Calculated properties

Formula; Symmetry; System; observed; Functional; Result
cobalt; Fm-3m; -; "C12 = 160 GPa (298 K), C44 = 92 GPa (298 K), Poisson's ratio = 0.337 (β (fcc), 298 K); Co (P63/mmc): longitudinal speed of sound = 5.73 km/s (polycrystal), transverse speed of sound = 3000 m/s; Co (cubic close-packed (fcc), nanocrystalline, Fm-3m): ordered moment = 1.8 μB (film, 21.6 nm, for Co, 300 K, SQUID magnetometry)"; GGA-PBEsol; "c12 196.2 GPa; c44 163.2 GPa; maximum site-projected spin moment 1.630 Bohr magnetons; Poisson's ratio (Voigt–Reuss–Hill average) 0.295; longitudinal sound velocity v_l (polycrystalline) 6.470 km/s; polycrystalline transverse sound velocity 3.489 km/s"
BAlN2; P-4m2; -; -; GGA-PBEsol; CBM effective mass 0.42 m_e
Co4PtNi2Al; R-3m; -; -; GGA-PBEsol; volume 11.4 Å³/atom
CuPt-type GaAs0.5Sb0.5; -; -; -; GGA-PBEsol; density of states at the Fermi level 0.018 states/eV per atom
gadolinium monosulfide; Fm-3m; -3% biaxial strain in the (11-20) plane; -; GGA-PBEsol; magnetic moment 0.00 Bohr magnetons per atom
3C-barium ruthenate; -; -; BaRuO3 (R-3m): volume = 13.78 Å³/atom (diffraction); GGA-PBEsol; volume 12.6 Å³/atom
W2NbCN2; Pm; -; -; rev-vdW-DF2; electronic DOS in a window of about ±0.4 eV centered on the Fermi energy 0.378 states/eV per atom
Sr2ScNbO6; Pmm2; -; -; TPSS; calculated minimum direct energy gap 1.631 eV